Calculated properties

[DFT-HSE06] NiPt₂Ag₃Bi₆ (R3̄): atomic volume = 23.9 Å³/atom
[DFT (LDA)] K3In2I5 (C2/m): atomic volume = 39.4 Å³/atom
[EAM (force field)] Mg2Pt5Cu (I4/mmm): atomic volume = 15.2 Å³/atom
[DFT-HSE06] ordered Hf₀.₂Zr₀.₈ (I4/m): atomic volume = 23.3 Å³/atom
[PBEsol+D4] HgGaSeI (P3m1): atomic volume = 27.9 Å³/atom
[optB88-vdW] HgIn₂Te₂Se₂ (P2): atomic volume = 33.8 Å³/atom
[vdW-DF3-opt1] S (sulphur) (Cmcm): atomic volume = 23.0 Å³/atom; vs experimental value: S (Fddd): volume 25.78 Å³/atom (diffraction)
[DFT-PBEsol] Cu₂HgSiSe₄ (I4̄2m), (001) plane strained biaxially by -3%: atomic volume = 21.6 Å³/atom
[r2SCAN+D4] Cu₃O (P3̄1m), pressurized to 12 GPa: atomic volume = 9.9 Å³/atom
[DFT-r2SCAN] GaAl₃N₂P₂ (P3m1): atomic volume = 15.3 Å³/atom
[DFT-PBEsol] L12 FePt₃ (remark: not the ground state): atomic volume = 14.4 Å³/atom; vs experimental value: volume 14.42 Å³/atom (diffraction)
[DFT-PBEsol] AgCuTlInSe₄ (I4̄): atomic volume = 26.2 Å³/atom
[MS0] La₂AlSi (Amm2): atomic volume = 27.3 Å³/atom
[HISS] A15 V₃Pb: atomic volume = 15.1 Å³/atom; vs experimental value: volume 15.04 Å³/atom (diffraction)
[r2SCAN+D3(BJ)] CsZnSbBr₆ (P312): atomic volume = 38.2 Å³/atom
[SOGGA] Ta₄CuAu₂ (Cmmm): atomic volume = 16.4 Å³/atom